Simulation summary

formula & symmetry & case & theory & remark & total magnetic moment per atom [Bohr magnetons per atom] & observed \\
\hline
inverse Heusler Fe$_2$CoGa & - & - & LDA & - & 1.21 & Fe2CoGa (L2_1, Fm-3m): saturation moment per atom 1.27 μB \\
Fe2Co4ZnSi & P4/mmm & 1 + 1 superlattice & r2SCAN-L & - & 1.25 & - \\
CrZrTaC$_3$ (chromium zirconium tantalum carbide) & Imm2, #44 & - & PBEsol & - & 0.32 & - \\
intermetallic Fe$_3$Co & Pmmn, #59 & - & HSE06 & doubtful: it relaxed to a cell whose proportions differ from the given one's by over 8% & 2.73 & Fe0.75Co0.25 (alloy, Im-3m): saturation moment per atom 2.45 μB (magnetization) \\
intermetallic OsMnSn$_4$ & I422, #97 & - & PBEsol & - & 0.45 & - \\
Mn$_2$Ga$_2$Se$_5$ (manganese gallium selenide) & - & sheet, two monolayers in the same orientation, selenium above selenium & r2SCAN+rVV10 & - & 1.11 & - \\
CrWMn$_2$O$_8$ (chromium tungsten manganese oxide) & Amm2, #38 & 1/1 superlattice & mTASK & - & 0.83 & - \\
intermetallic Fe$_3$CoPd$_2$ & P2/m, #10 & - & PBEsol & - & 1.77 & - \\
MnRuAs$_4$ (manganese ruthenium arsenide) & P2/m, #10 & - & PBEsol & - & 0.17 & - \\
LaGdTa2O8 & P2 & 1 + 1 superlattice & r2SCAN & - & 0.58 & - \\
MnOF$_2$ & P4/mmm, #123 & - & PBEsol & - & 0.74 & - \\
Ag$_2$AlFeCl$_6$I$_2$ & P1, #1 & 1/1 superlattice & HSE06 & doubtful: it relaxed to a cell whose proportions differ from the given one's by over 8% & 0.42 & - \\
intermetallic Co$_3$Pt & I4/mmm, #139 & - & PBEsol & - & 1.36 & - \\
Mn1 O4 W1 & Cmcm, #63 & - & PBEsol+U & not the ground state & 0.83 & - \\
ordered Ba$_{0.5}$Sr$_{0.5}$Ni$_3$ & R$\bar{3}$m, #166 & 2/2 superlattice & PBEsol & doubtful & 0.02 & - \\
intermetallic HfMn$_2$Co$_2$Zn & Imm2, #44 & 1/1 superlattice & WC & not the ground state & 0.50 & - \\